BaPtZn2 (R-3m) / MACE-MPA-0 (machine-learned potential) / single-crystal elastic constant C44 10.45 GPa / polycrystalline Poisson's ratio ν (Hill average) 0.361 / polycrystalline longitudinal sound velocity 2.971 km s⁻¹ / S-wave velocity of the polycrystalline material 1.384 km s⁻¹ / Debye temperature from elastic wave velocities 159.2 K
Li3ClI2 (Imm2), -1.5% isotropic strain within the (001) plane / DFT (PBEsol) / computed Eg 4.00 eV
PbWO3 (Pm-3m) / HSE06 hybrid DFT (remark: without LO-TO splitting) / highest-frequency Γ mode without LO–TO splitting 579 cm⁻¹
Ag2ZnGeTe4 (I-42m) / DFT (PBEsol) / cell volume per atom 29.7 Å³/atom
ordered Ba0.5Sr0.5GaSi (Pmm2) / DFT-LDA / average DOS within approximately ±0.4 eV of the Fermi level 0.414 states/eV per atom
RbH2SI (Pmma) / PBEsol+SOC / computed Eg 3.51 eV
MoW2N3 (R32) / r2SCAN meta-GGA / theoretical density 13.79 g cm⁻³ / average nearest-neighbor distance 2.178 angstrom / lattice parameter a 4.948 angstrom / unit cell dimension c 8.612 angstrom / mean bond length between the W site and its 6 nearest neighbours 2.182 angstrom
MnCuGa (P63/mmc) / HSE06 hybrid DFT / lowest ω_opt(Γ) (< 0 if imaginary) 81.23 cm⁻¹
β-As2Te3 / DFT-LDA / lowest ω_opt(Γ) (< 0 if imaginary) 50.70 cm⁻¹
B2NP (Pmn21) / r²SCAN+D4 / formation energy from the elements -0.39 eV atom⁻¹
cinnabar-type HgSe (P3221) / r²SCAN+D3(BJ) / cell volume per atom 26.4 Å³/atom; vs experimental value: HgSe (F-43m): volume = 27.98 Å³/atom (diffraction)
K3NaAg2Te3 (Amm2) / r2SCAN meta-GGA / theoretical density 4.537 g cm⁻³ / average nearest-neighbor distance 3.144 angstrom / lattice parameter a 5.142 angstrom / b lattice parameter 13.02 angstrom / unit cell dimension c 8.078 angstrom / average distance from Na to its 12 nearest neighbors 3.550 angstrom